Formula; Symmetry; Case; Functional; Remark; Result; experiment
hcp Cu; P63/mmc; -; DFT-PBE; -; "density of states within about 0.2 eV of the Fermi energy 0.333 states/eV per atom; Fermi-surface average of vF 9.628 10⁵ m/s"; -
trigonal Cd2ZnTe3(11-20) slab; P3m1; slab thickness = 4.5 Å; DFT-HSE06; -; ionization potential (IP) 5.8 eV; -
brannerite-type CdV2O6(010) slab; -; slab thickness = 3.5 Å; vdW-DF-C09; -; ionization potential (IP) 7.6 eV; -
ZrTiSe4; P2/m; neutral Se vacancy (next to 2 Ti and 1 Zr), under +2.4% of biaxial strain in the (100) plane, 24-atom cell; DFT (LDA); -; density of states within about 0.4 eV of the Fermi energy 0.378 states/eV per atom; -
Y2ScAlO6; -; (11-20)-cut slab, with a thickness of about 8 Å; DFT-r2SCAN; -; electron affinity 2.1 eV; -
Zn2SSe; R3m; (11-20) surface, 3.9 Å film; TPSS; -; ionization potential (IP) 5.9 eV; -
monoclinic Ni3Al2Sb2(010) slab; Cm; slab thickness = 9.8 Å; DFT-PBE; -; γ_surf 1.1 J/m²; -
rock-salt RbH(110) slab; -; slab thickness = 12.6 Å; PBE+D3(BJ); -; calculated Eg 2.3 eV; bulk RbH (Fm-3m): optical gap 4.91 eV (at an unstated temperature, by optical transmission)
TiAl; P-6m2; (11-20) surface, 5.7 Å film; DFT-r2SCAN; doubtful: it includes the strain energy of another functional's geometry; γ_surf 1.6 J/m²; -
trigonal Ga3As2Sb(11-20) slab; P3m1; slab thickness = 6.2 Å; RPBE; -; ionization potential (IP) 4.7 eV; -
tetragonal LaOI; P4/nmm; two-dimensional crystal, 2L; HSE06@PBE; -; calculated Eg 5.3 eV; bulk LaOI (P4/nmm): optical gap 4.82 eV (powder, diffuse reflectance edge)
In2Al3P5; Imm2; -; PET-OMat-S (machine-learned potential); -; average volume per atom 23 Å^3/atom; -
LiAgF2; I-42d; -; HSE06@PBE; -; calculated Eg 3.2 eV; -
orthorhombic ordered Mg0.25Zn0.75O; Amm2; -; DFT-PBE; -; "ρ_calc 4.576 g/cm³; mean nearest-neighbour (NN) spacing 1.970 Å; cell length a 3.295 Å; lattice parameter b 7.928 Å; unit-cell parameter c 7.903 Å; average distance between Zn and its 4 nearest neighbours 2.008 Å"; -
orthorhombic Ti2NbN3; Immm; -; MACE-MPA-0 (machine-learned potential); -; average volume per atom 10 Å^3/atom; -
ScTaB4; Pmmm; under -1.5% of biaxial strain in the (001) plane ({10-10} on the underlying hexagonal axes); DFT-PBE; -; "cell length a 3.053 Å; lattice parameter b 3.344 Å; unit-cell parameter c 5.401 Å"; -
Ni2SSe; P4mm; sheet, 2 layers; rev-vdW-DF2; doubtful; cleaving energy 0.5 J/m²; -
Si2SnGe; P31m; -; DFT-r2SCAN; -; "ρ_calc 4.267 g/cm³; mean nearest-neighbour (NN) spacing 2.435 Å; cell length a 7.045 Å; unit-cell parameter c 6.723 Å; average distance between Ge and its 4 nearest neighbours 2.471 Å; average distance between Sn and its 4 nearest neighbours 2.607 Å"; -
AuCu3OS; R3m; (11-20) surface, 13.1 Å film; DFT-HSE06; -; ionization potential (IP) 6.0 eV; -
ScGaInAlO6; Cm; -; DFT-PBE; -; average volume per atom 12 Å^3/atom; -
rhombohedral ordered Ta0.5Nb0.5C(11-20) slab; R-3m; slab thickness = 9.4 Å; r2SCAN+SOC; doubtful: it includes the strain energy of another functional's geometry; γ_surf 3.3 J/m²; -
monoclinic Hf6SnSiO16; C2/m; -; TPSS; doubtful: it includes the strain energy of another functional's geometry; heat of formation -3.2 eV atom⁻¹; -
orthorhombic TiSi; Cmmm; In at the Si position, +0.8% biaxial strain in the (010) plane, 1/16 doping; optB88-vdW; -; density of states within about 0.4 eV of the Fermi energy 0.612 states/eV per atom; -
orthorhombic CuAl4; Immm; neutral vacancy on the Cu sublattice, Al-rich case, periodic cell with 35 atoms; DFT-PBEsol; -; formation energy E_f 0.8 eV; -